Calculated properties

GGA-PBE run on rutile GeO2 [P42/mnm], -1.5% biaxial strain in the (001) plane finished: ε_zz (z normal to the (001) plane) = 0.969 %
GGA-PBEsol run on AlVSe4, sheet, +1.5% biaxial strain in its plane finished: work function = 5.56 eV
r2SCAN+rVV10 run on BiFeO3 [P4mm], at 2 GPa finished: max. atomic spin moment m_s = 3.924 Bohr magnetons [lab value: BiFeO3 (perovskite, R3c) at ambient pressure: ordered moment 3.7 μB (for Fe, neutron diffraction)]
GGA-PBE run on ordered Zr₀.₅Ti₀.₅O₂ [Pmmm, no. 47], +2% uniaxial strain along [001] finished: direction-averaged hole mass m_h (harmonic mean) = 2.836 m_0, E_strain = 4.712 meV atom⁻¹, uniaxial stress (+ tensile, − compressive) = 6.550 GPa
GGA-PBEsol run on WCo₂Ni₂Si₇ (tungsten cobalt nickel silicide) [R3m, no. 160], -0.5% biaxial strain in the (0001) plane finished: ε_zz (z normal to the (0001) plane) = 0.389 %
r²SCAN run on siderite (FeCO3) [R-3c], -3% uniaxial strain along [1-100] finished: D(E) averaged from about 0.2 eV below to about 0.2 eV above E_F = 0.820 states/eV per atom, degree of spin polarisation around E_F = -100 %, max. atomic spin moment m_s = 3.673 Bohr magnetons, E_strain = 4.457 meV atom⁻¹, uniaxial stress (+ tensile, − compressive) = -4.730 GPa [lab value: unstrained FeCO3 (calcite type, R-3c): ordered moment 5 μB (for Fe, neutron diffraction)]
GGA-PBEsol run on GaAlO₃ (gallium aluminum oxide) [Cm, no. 8] finished: volume per atom = 10.0 Å³/atom
PET-OMAD-S (machine-learned potential) run on HfSe₂ (hafnium selenide) [P2₁/c, no. 14], -1% biaxial strain in the (100) plane finished: volume per atom = 21.9 Å³/atom
GGA-PBEsol run on KLaFeTaO6 [F-43m] (remark: doubtful: the cells may be in different spin or electronic states, so their differences needn't come from the stated change) finished: enthalpy of formation = -2.48 eV atom⁻¹
GGA-PBEsol run on ordered Ti₀.₅Hf₀.₅O₂ [Cmmm, no. 65], +0.8% biaxial strain in the (001) plane finished: longest O–X distance (X = first-shell neighbor) = 2.106 Å, ε_zz (z normal to the (001) plane) = -0.508 %
r²SCAN run on ordered NaTa₀.₅Nb₀.₅O₃ [R3, no. 146], +2% biaxial strain in the (0001) plane finished: calculated min. direct gap = 3.104 eV
GGA-PBE run on Ag₂O₃ (silver oxide) [Fdd2, no. 43], +1.6% uniaxial strain along [001] finished: volume per atom = 13.3 Å³/atom [lab value: unstrained Ag2O3 (Fdd2): volume 12.36 Å³/atom (diffraction)]
GGA-PBE run on InPS₄ [I4̄, no. 82], +3% uniaxial strain along [100] finished: c-axis lattice parameter = 8.972 Å, D_calc = 2.858 g/cm³, average distance from each atom to its closest neighbor = 2.138 Å, smallest first-neighbour distance of indium = 2.525 Å, longest In–X distance (X = first-shell neighbor) = 2.529 Å, ⟨ε_⊥⟩ = -0.576 % [lab value: unstrained InPS4 (I-4): a = 5.6, c = 9.02 Å (structure determination); unstrained InPS4 (tetragonal, I-4): density 3.177 g/cm³ (calculated from X-ray cell)]
SevenNet-0 (machine-learned potential) run on Cu2FeSiTe4 [Fmm2], -0.8% biaxial strain in the (001) plane finished: E_strain = 0.415 meV atom⁻¹, mean in-plane stress (negative in compression) = -0.315 GPa
PBE+D3(BJ) run on ordered Cd₀.₅Zn₀.₅O [P3m1, no. 156], -1% biaxial strain in the (0001) plane (remark: doubtful: the gap is so narrow that the bands may be crossed or inverted) finished: calculated min. direct gap = 0.016 eV
GGA-PBE run on CaRu2ZrO6 [R32] finished: magnetic moment = 0.16 μB per atom